Crystal	Symmetry	System	Functional	Remark	Result	measured
LaScGe3	P63/mmc, hexagonal	-	r2SCAN	-	volume 22.3 Å³ per atom	-
Zr5NbC5	C2/m	-	PBEsol	-	magnetic moment 0.00 μB per atom	-
ordered Cd0.5Zn0.5S	P-4m2, tetragonal	-	HSE06	-	calculated band gap 2.55 eV	-
Cu6TiVSe8	F-43m	(100) surface	r2SCAN	-	surface energy 0.45 J/m²	-
monoclinic gadolinium oxide	C2/m, monoclinic	-	a learned potential, on slabs that it relaxed and DFT didn't	-	mean surface energy of the equilibrium shape, from slabs that a learned potential relaxed and DFT didn't 1.17 J/m²; share of the equilibrium shape on its main form of face, from slabs that a learned potential relaxed and DFT didn't 25 %; flatness of the equilibrium shape, from slabs that a learned potential relaxed and DFT didn't 1.205; elongation of the equilibrium shape, from slabs that a learned potential relaxed and DFT didn't 1.04; sphericity of the equilibrium shape, from slabs that a learned potential relaxed and DFT didn't 0.89	-
Pt5Cu2Sn	Pbam, orthorhombic	hydrogen at an interstitial site	r2SCAN	-	binding energy of one added H atom -0.34 eV; volume that one added H atom takes up 4.2 Å³; change of the cell's net moment with one H atom added 0.00 μB	-
Gd3Pt4Zn4	Immm	neutral Zn vacancy	r2SCAN	-	change of the net moment by a vacancy -0.07 μB	-
Nb2MoB2	P4/mbm, tetragonal	(2 0 1)-oriented surface	r2SCAN	-	adsorption energy of O by r2SCAN -2.212 eV	-
YMoN3	C2/c, monoclinic	(0 1 0)-oriented surface, atoms: as cut	r2SCAN	-	semilocal ionisation energy 5.57 eV; semilocal electron affinity 3.21 eV	-
titanium nitride	-	-	r2SCANh	-	volume 9.4 Å³ per atom	volume 9.51 Å³/atom (diffraction)
CsCd(NO3)Br2	P63/mmc, hexagonal	-	r2SCAN+rVV10	-	magnetic moment 0.00 μB per atom	-
wurtzite-kesterite Ag2ZnSiS4	-	(1 0 -2)-oriented surface	r2SCAN	-	surface energy 0.44 J/m²	-
Pr3CuSi2	Pnma	(100) surface	r2SCAN	-	surface energy 1.04 J/m²	-
Mo4N3	Imm2, orthorhombic	-	r2SCAN	-	shear modulus 185 GPa; Young's modulus 473 GPa	-
FeIr4	I4/m, tetragonal	single arsenic impurity atom	r2SCAN	-	heat of solution of As 1.14 eV; heat of solution of As at saturation 1.96 eV; change of volume by one atom of As 1.4 Å³	-
Y8Sc23RuO48	P2, monoclinic	-	r2SCAN	the magnetic order is undecided	largest atomic moment 0.64 μB; magnetisation 0.01 T; lead of parallel spins over the best other order 0.0 meV per magnetic atom	-
InNbO3	Fd-3m, cubic	-	HSE06	-	volume 14.7 Å³ per atom	-
Tm2GeTe	R-3m, rhombohedral	(10-14)-oriented surface	r2SCAN	-	work function 3.96 eV	-
BaTe2O6	Cmcm	-	r2SCAN	-	density 6.14 g/cm³; energy above competing phases -24 meV/atom; cohesive energy 4.31 eV/atom	-
Mg3Rh3Bi	R-3m, rhombohedral	-	r2SCAN	-	volume 17.7 Å³ per atom	-
elpasolite Cs2NaMoCl6	-	-	r2SCAN+U+rVV10	-	density 3.56 g/cm³; energy above competing phases -31 meV/atom	-
CaY2Te4	P2/m	-	r2SCAN+rVV10	-	formation energy -1.74 eV per atom	-
Mg4In2N	I41/amd, tetragonal	neutral vacant nitrogen site, N-rich	r2SCAN	-	formation energy 2.29 eV	-
In2GeSe4	I222, orthorhombic	-	r2SCANh	-	magnetic moment 0.00 μB per atom	-